Calculations on the (110) surface of CdO [Fm-3m] (6.6 Å film) with GGA-PBEsol yield an electron work function of 5.07 eV.
Calculations on the (11-20) surface of MgZrN2 [R-3m] (9.7 Å film) with r2SCAN+rVV10 yield an E_vac − E_CBM of 2.39 eV.
With GGA-PBEsol, we obtain for a (1 0 0)-oriented surface of CuBiOTe [P4/nmm] (thickness t = 8.0 Å) an E_vac − E_CBM of 3.73 eV.
With LDA, we obtain for Hg3Mg3SeS5 [P31m] (remark: doubtful: it includes the strain energy of another functional's geometry) a formation enthalpy of -0.82 eV per atom.
With r²SCAN, we obtain for FePd5 [Cm] a net magnetic moment μ of 0.82 μ_B/atom.
Calculations on the neutral point defect Si(i) in SnSi3 [P-4m2] (cell size N_atoms = 32) with GGA-PBEsol (remark: doubtful: the moment doesn't fit the electron count, so bands are partly filled on this k-mesh) yield a calculated energy separation between the highest filled and lowest empty states of 0.000 eV.
With r²SCAN, we obtain for a (11-20)-oriented surface of WAlN2 [P3m1] (thickness t = 5.9 Å) (remark: doubtful: it includes the strain energy of another functional's geometry) a surface formation energy of 1.39 J m⁻².
Calculations on TiMoN2 [P-6m2] with GGA-PBE yield a D(E) averaged from about 0.2 eV below to about 0.2 eV above E_F of 0.601 states/eV per atom, an average Fermi velocity of 2.514 10⁵ m/s, a Voigt–Reuss–Hill shear modulus of 154.5 GPa, a Young's modulus (Voigt–Reuss–Hill average) of 395.9 GPa, an elastic constant C11 of 529.2 GPa and an elastic constant C12 of 206.4 GPa.
Calculations on InGa4Sb5 [Cm] with GGA-PBEsol yield a length of lattice vector a of 7.584 Å, a b of 4.385 Å and a cell length c of 18.11 Å.
Calculations on the (10-10) surface of Ga3ScAl2N6 [P31m] (14.6 Å film) with GGA-PBEsol (remark: doubtful: it includes the strain energy of another functional's geometry) yield a surface formation energy of 2.09 J m⁻².
With LDA, we obtain for SnSi2Ge3 [P3m1] (remark: doubtful: it includes the strain energy of another functional's geometry) a formation enthalpy of 0.11 eV per atom.
Calculations on Sc2AlGaN4 [Cm] with GGA-PBE yield a formation enthalpy of -1.18 eV per atom.
With GGA-PBEsol, we obtain for the point defect In(Sn) in Fe3Sn [Fm-3m] (site fraction 1/8) a D(E) averaged from about 0.4 eV below to about 0.4 eV above E_F of 0.898 states/eV per atom, a spin polarisation near the Fermi level of -39.03 %, a net spin magnetic moment per cell of 50.03 Bohr magnetons and a largest on-site spin moment of 2.545 Bohr magnetons.
Experimentally, As2Te3 (C2/m) has a volume of 28.35 Å³/atom (300 K, diffraction). Calculations on As2Te3 [C2/m] with CHGNet 0.3.0+D3(BJ) (machine-learned potential) yield an average volume per atom of 26.7 Å³/atom.
Calculations on a (0 1 0)-oriented surface of RbCuBr3 [Pbcn] (thickness t = 18.3 Å) with r²SCAN (remark: not the ground state) yield an E_vac − E_CBM of 4.86 eV.
Calculations on B5N2P3 [Imm2] with r²SCAN (remark: doubtful: it includes the strain energy of another functional's geometry) yield a formation enthalpy of -0.39 eV per atom.
Calculations on the neutral point defect Zn(i) in Cd5ZnS2Se4 [P3m1] (vs. pure elements, 36 atoms/cell) with r²SCAN yield a defect formation energy of 1.99 eV.
With PBE+D3(BJ), we obtain for a 2D sheet of B4N3P [R-3m] (2-layer) an E_vac − E_CBM of 3.19 eV.
Calculations on Pt2Se3Te [P3m1] with PBE+D3(BJ) yield a formation enthalpy of -0.37 eV per atom.
With GGA-PBE, we obtain for the neutral point defect In(Al) (next to 4 Sb) in In3Al2AsSb4 [Cm] (cell size N_atoms = 30) an average nearest-neighbor outward relaxation at the defect site of 0.129 Å and a largest displacement of a host atom of 0.133 Å.
Calculations on the point defect Hg(In) (site 3 of 3) in In3AlO6 [R3] (site fraction 1/12) with r²SCAN yield a length of lattice vector a of 5.345 Å, a cell length c of 14.13 Å, an avg. dopant–NN distance (6 neighbors) of 2.333 Å and a ΔV_atom/V_atom of 0.750 %.
Calculations on a 2D sheet of InSbSTe2 [R3m] (2-layer) with HSE06@PBE yield a calculated E_gap of 0.88 eV.
With HSE06, we obtain for a sheet of Sb2S3 [R-3m] (3 layers) an E_vac − E_CBM of 5.04 eV.
With GGA-PBEsol, we obtain for a (0 1 0)-oriented surface of hafnium orthosilicate [Cmmm] (thickness t = 13.1 Å) (remark: doubtful: it includes the strain energy of another functional's geometry) a surface formation energy of 1.30 J m⁻².